hexagonal TaVN2 (P-6), Sb at the Ta position (Sb_Ta) (site 2 of 3), 16.7% Sb doping; r2SCAN; N(E) within ~0.4 eV of EF: 0.237 states/eV per atom
tin monoxide (SnO), two-dimensional (2D) nanosheet; HSE06; computed electronic band gap: 3.98 eV
fcc tin, (110) face, 8.5 Å thin film; BLYP; E_vac − EF: 3.72 eV; vs experiment: Sn (β, tetragonal, I41/amd): work function 4.38 eV (photoelectric)
orthorhombic LiGeTaO5 (Pnma); PBE (remark: doubtful); average electron effective mass: 1.61 m_0
Mo3SeS5, two-dimensional (2D) nanosheet; PBE (remark: doubtful); CBM depth below vacuum: 3.90 eV
rutile GeO2 (P42/mnm); PBE; V/N: 9.8 Å³/atom; vs experiment: volume 9.26 Å³/atom (diffraction)
CrB-type zirconium monosilicide; LDA (remark: doubtful); mean Fermi velocity ⟨vF⟩: 4.858 10⁵ m/s
Bi2O2Se (I4/mmm), P substituting for Se, 1 in 5; WC; maximum local spin moment: 0.447 Bohr magnetons
trigonal ordered Ga0.5Al0.5N (P3m1), (11-20) face, 7.9 Å thin film; HSE06@PBE; valence band maximum below the vacuum level: 6.57 eV
orthorhombic barium indate, neutral In vacancy (V_In) (4-fold site), 36-atom host supercell; PBEsol (remark: doubtful: the moment doesn't fit the electron count, so bands are partly filled on this k-mesh); net spin magnetic moment per cell: 2.667 Bohr magnetons; maximum local spin moment: 0.588 Bohr magnetons
monoclinic SnGe5 (C2/m), (110) face, 7.9 Å thick hydrogen-passivated film; LDA (remark: doubtful: it includes the strain energy of another functional's geometry); surface energy γ relative to the bulk crystal and gas-phase H2: 0.336 J/m²
CrMn2O6, two-dimensional (2D) nanosheet; PBE; valence band maximum below the vacuum level: 7.24 eV